First-principles data

γ-TaNO, (100) surface, 12.4-Å-thick slab | HSE06@PBE | theoretical minimum direct band gap 3.938 eV; vs measured: bulk TaNO (C2/m): smallest direct gap = 2.59 eV (powder, optical)
Bi4AsTe4I [C2/m], (010) surface, 8.7 Å film | PBE | theoretical minimum direct band gap 0.417 eV
hexagonal trilithium arsenide [P6/mmm] | HSE06@PBE | theoretical minimum direct band gap 1.765 eV
orthorhombic Ga5P2As3 [Imm2] | HSE06@PBE | theoretical minimum direct band gap 1.764 eV; vs measured: GaAs0.6P0.4 (alloy, F-43m): band gap = 1.91 eV (300 K)